Computed values

| crystal | symmetry | case | functional | calculated electronic band gap [eV] | measured |
|---|---|---|---|---|---|
| InAsO4 | #88 | - | WC | 1.00 | - |
| LaScO3 | Imma | - | r²SCAN | 4.54 | LaScO3 (Pnma): band gap 6.0 eV (onset of optical conductivity) |
| RbSnP | P3m1 | - | HSE06 | 1.18 | - |
| GaPS2TeSe | #1 | - | LDA | 0.89 | - |
| Zn6S3Se2Te | P3m1 | +1.5% biaxial strain in the (0001) plane | HSEsol+SOC | 0.98 | - |
| Cs2SCl6 | #225 | - | HSE06 | 3.04 | - |
| Pt3BiIn6 | #8 | - | HSE06 | 0.00 | - |
| CdAuCsTe2 | #67 | - | sX-LDA | 2.13 | - |
| zinc-blende BeSe | F-43m | +1% biaxial strain in the (001) plane | HSE06 | 3.40 | unstrained BeSe (F-43m): band gap 4.2 eV |
| RuNiCuAl3 | P4mm | - | r²SCAN | 0.00 | - |
| Mg3SSe2 | #71 | - | PBEsol+D3 | 2.00 | - |
| NiZnNbMg | #216 | - | HSEsol | 0.00 | - |
| HfBaLi2O4 | #121 | - | DD-RSH-CAM | 7.16 | - |
| Al2In4AsP5 | #156 | - | HSE12s | 1.53 | - |
| AlSeF | C2/m | - | rSCAN | 3.97 | - |
| Sc8Te7S5 | #5 | - | HSE06 | 0.96 | - |
| AlRe6Ge | #200 | - | HSE06 | 0.00 | - |
| NaAg3ZrSe4 | P-43m | - | SCAN | 1.48 | - |
| CaPtWO6 | P312 | - | MN15-L | 2.62 | - |
| ZnMgLi2H6 | #146 | at 12 GPa | HSE06 | 4.22 | - |
| KLi2Sb | R-3m | - | HSE06 | 1.17 | - |
| Cd4STe3 | #38 | - | PBEsol | 0.21 | - |
| CuNaS | #129 | - | HSE06 | 1.61 | - |
| GaAlBaSe4 | #40 | - | r2SCAN+D4 | 2.84 | - |